Computed values

gallium aluminum oxide (GaAlO$_3$) (space group Pm-3m, no. 221)
functional: PBE
density of states within about 0.2 eV of the Fermi energy: 0.454 states/eV per atom

NaLaTiTaO$_6$ (space group F-43m, no. 216)
functional: CHGNet 0.3.0 (machine-learned potential)
minimum optical phonon frequency ω$_{min}$ at the Γ point (imaginary modes negative): -175.0 cm-1

intermetallic CoPd (space group Pm-3m, no. 221)
functional: PBEsol
D$_{calc}$: 10.65 g/cm^3
mean nearest-neighbor separation: 2.558 Å
cell parameter a: 2.954 Å
average distance from the Pd site to its 8 nearest neighbors: 2.558 Å

calcite-type GaBO$_3$, -3% (0001) biaxial strain
functional: PBE
electron band mass: 0.58 m₀

hafnium vanadium titanium nitride (HfVTiN$_3$) (space group P3m1, no. 156)
functional: PBEsol
density of states within about 0.4 eV of the Fermi energy: 0.508 states/eV per atom

θ-CuGa$_2$
functional: MACE-MPA-0 (machine-learned potential)
cell volume per atom: 16 Å^3/atom
measured: volume = 15.59 Å³/atom (diffraction)

InGaS2 (space group P-6m2)
functional: optB88-vdW
orientationally averaged effective hole mass (harmonic average): 0.279 m₀
Hill shear modulus: 19.97 GPa
Young's modulus (Voigt–Reuss–Hill average): 50.25 GPa
elastic constant C$_{11}$: 84.15 GPa
elastic constant C$_{12}$: 27.59 GPa

TiSnS$_2$Se$_2$ (space group P3m1, no. 156)
functional: rev-vdW-DF2
cell parameter a: 3.630 Å
lattice parameter c: 11.88 Å
D$_{calc}$: 4.762 g/cm^3
mean nearest-neighbor separation: 2.559 Å

MgHgSeTe (space group Pmm2, no. 25), lattice fixed to that of MgMnSeTe
functional: LDA
orientationally averaged effective hole mass (harmonic average): 0.153 m₀

SnSi$_3$O$_8$ (space group P1, no. 1), lattice fixed to that of Si$_3$GeO$_8$
functional: PBE0@PBE
calculated E$_g$^dir: 6.566 eV

VO2 (space group I41/amd)
functional: PBEsol
net magnetization: 0.3 Bohr magnetons per atom

K4ZnP2 (space group R-3m)
functional: PBE
remark: doubtful
ε$_s$: 9

Al$_3$PAs$_2$ (space group Cmc2$_1$, no. 36), uniaxial [010] strain of -1.5%
functional: GFN1-xTB (tight binding)
cell volume per atom: 21 Å^3/atom

lead mercury magnesium telluride (Pb$_3$HgMgTe$_5$) (space group R3m, no. 160), uniaxial [0001] strain of +2.4%
functional: PBE
cell volume per atom: 33 Å^3/atom

Ba$_3$CaP$_2$O (space group P4/mmm, no. 123)
functional: PBE
calculated band gap: 0.0 eV

In$_8$P$_3$As$_2$Sb$_3$ (space group Pm, no. 6)
functional: PBEsol
calculated band gap: 0.0 eV

platinum nickel silicide (PtNiSi$_2$) (space group Pmc2$_1$, no. 26), biaxially strained by -2.4% in the (100) plane, cell otherwise fixed
functional: PBE
calculated band gap: 0.0 eV

yttrium niobium oxide (YNbO$_4$) (space group Cmmm, no. 65)
functional: PBE
orientationally averaged effective hole mass (harmonic average): 2.374 m₀

Si$_6$C$_5$Ge (space group Cm, no. 8)
functional: PBE
cell parameter a: 14.24 Å
unit-cell edge length b: 3.174 Å
lattice parameter c: 6.539 Å
D$_{calc}$: 3.478 g/cm^3
mean nearest-neighbor separation: 1.944 Å
angle β between the conventional lattice vectors a and c: 103.3 deg

intermetallic Fe$_3$Co (space group Cmmm, no. 65), uniaxial [010] strain of +1.5%
functional: PBE
density of states within about 0.2 eV of the Fermi energy: 0.700 states/eV per atom
average Fermi velocity: 3.601 10⁵ m/s
electron spin polarization in an energy window around E$_F$: -20.94 %
largest local magnetic moment (spin contribution): 2.536 μ_B
energy relative to the unstrained structure: 1.687 meV per atom
applied uniaxial stress (σ > 0 for tension): 3.455 GPa

lead zirconium niobium oxide (Pb$_2$ZrNbO$_6$) (space group P4/mmm, no. 123)
functional: MACE-MPA-0 (machine-learned potential)
cell volume per atom: 14 Å^3/atom

BAl$_3$As$_4$ (space group Amm2, no. 38), +3% (100) biaxial strain
functional: HSE06@PBE
calculated E$_g$^dir: 0.853 eV

rock salt SrTe (space group Fm-3m, no. 225), uniaxial [111] strain of -1%
functional: PBE0@PBE
calculated band gap: 3.2 eV
measured: unstrained SrTe (Fm-3m): smallest direct gap = 3.6 eV (optical spectroscopy)

Ba$_2$CaTeO$_6$ (space group I4/m, no. 87)
functional: PET-OMAD-S (machine-learned potential)
remark: doubtful: the cell is unstable against strain in DFT
Hill shear modulus: 45.47 GPa
Young's modulus (Voigt–Reuss–Hill average): 119.8 GPa
elastic constant C$_{11}$: 188.2 GPa
elastic constant C$_{12}$: 75.70 GPa
elastic constant C$_{13}$: 62.63 GPa
elastic constant C$_{33}$: 206.0 GPa